Simulation summary

formula, space group, case, theory, remark, result, lab value
ordered W0.5Mo0.5N, Pmn21, -, GGA-PBE, -, D(E) averaged from about 0.4 eV below to about 0.4 eV above E_F 0.362 states/eV per atom, -
h-TiAl2, -, "(010) facet, 6.1 Å thick film", MEAM (force field), -, surface formation energy 1.9 J m-2, -
CaAu2Cd, -, "thin film exposing the (110) face, roughly 7 Å in thickness, outermost Ca sites occupied by Ag", optB86b-vdW, -, WF 4.6 eV, -
Pd, Fm-3m, "(001) surface, 9.8 Å film", DFT-LDA, doubtful: it includes the strain energy of another functional's geometry, surface formation energy 2.2 J m-2, "Pd (fcc, Fm-3m): mean surface energy 2.1 J/m²"
tsumoite (bismuth monotelluride), -, "neutral Bi vacancy (VBi) (site 1 of 3), 36-atom supercell", DFT-LDA, -, calculated largest E_g near the Fermi energy 0.288 eV; calculated energy gap between occupied and unoccupied states 0.000 eV, -
NaYBi, I4/mmm, -, SevenNet-0 (machine-learned potential), -, formation energy from the elements -0.5 eV atom⁻¹, -
ordered Al0.75In0.25N, Pm-3m, -, GGA-PBE, -, calculated largest E_g near the Fermi energy 1.844 eV; calculated energy gap between occupied and unoccupied states 1.844 eV, -
α-Ti, P63/mmc, "(0001) surface, 4.6 Å film", GGA-PBEsol, doubtful: it includes the strain energy of another functional's geometry, surface formation energy 2.1 J m-2, Ti (P63/mmc): mean surface energy 1.7 J/m²
Ca2Ti3O8, C2/m, -, GGA-PBEsol, -, ρ 3.704 g/cc; mean NN distance 1.979 Å; cell parameter a 11.07 Å; lattice parameter b 6.045 Å; c lattice constant 5.030 Å; angle between the a and c axes of the conventional cell 110.5 degrees, -
CaBe2As2, P-3m1, "(11-20) facet, 5.8 Å thick film", r2SCAN meta-GGA, -, calculated minimum vertical band gap 1.448 eV, -
KBi4O6I, P6/mmm, -, B3LYP+D4, -, calculated band gap 3.5 eV, -
InSbSe2Te, -, "substitutional Sn impurity at the Sb site (SnSb) in a sheet, 14.3% Sn-doped", HSEsol, "doubtful: the k-mesh, or the interpolation on it, may be too coarse", net μ_spin per cell 1 μB; largest atomic spin magnetic moment 0.165 μB, -
cubic gallium(III) phosphide, -, "substitutional In impurity at the Ga site (InGa), 1 out of 16", HSE06@PBE, -, calculated largest E_g near the Fermi energy 2.258 eV; calculated energy gap between occupied and unoccupied states 2.258 eV, undoped GaP (F-43m): band gap 2.35 eV
ScAlB2N4, Pm, -, GGA-PBE, doubtful: it includes the strain energy of another functional's geometry, formation energy from the elements -1.0 eV atom⁻¹, -
VAg3, Pm-3m, "(111) surface, 4.8 Å film", MACE-MPA-0 (machine-learned potential), -, surface formation energy 0.8 J m-2, -
CsAgO, I4/mmm, "Cl substituting for O, 1 in 12", r2SCAN+D4, doubtful: it includes the strain energy of another functional's geometry, substitution energy 1.4 eV, -
RhCo2, Immm, "(010) facet, 3.6 Å thick film", GGA-PBE, -, WF 4.6 eV, -
hexagonal GaTe, P63/mmc, "sheet, 1 layer", r2SCAN+D3(BJ), -, valence band maximum below the vacuum level 5.6 eV, GaTe (C2/m): ionisation energy 4.95 eV
tetragonal yttrium oxide chloride, P4/nmm, "substitutional Ba impurity at the Y site (BaY), 1 out of 8", GGA-PBEsol, doubtful, net μ_spin per cell 0.000 μB; largest atomic spin magnetic moment 0.000 μB, -
NiNbO4, P2/c, "(001) facet, 5.0 Å thick film", HSE06 hybrid DFT, doubtful: this k-mesh is coarse for a metal, valence band maximum below the vacuum level 8.2 eV, -
SrCa5SnGeO2, Amm2, -, GGA-PBEsol, -, bulk modulus K 59 GPa, -
face-centered cubic hafnium metal, -, -, GGA-PBEsol, -, cell volume per atom 22 Å3/atom, Hf (P63/mmc): volume 22.38 Å³/atom (diffraction)
ordered W0.5Mo0.5Se2, Pmmn, "2D sheet, 1-layer", GGA-PBE, doubtful: it includes the strain energy of another functional's geometry, formation energy from the elements -0.6 eV atom⁻¹, -
MgTe (magnesium telluride), Cmc21, "neutral native Te interstitial (Te_i), biaxial ε_∥ = +1.5% on (10-10), 32 atoms/cell", GGA-PBE, -, maximum atomic displacement in the host lattice 1.489 Å, -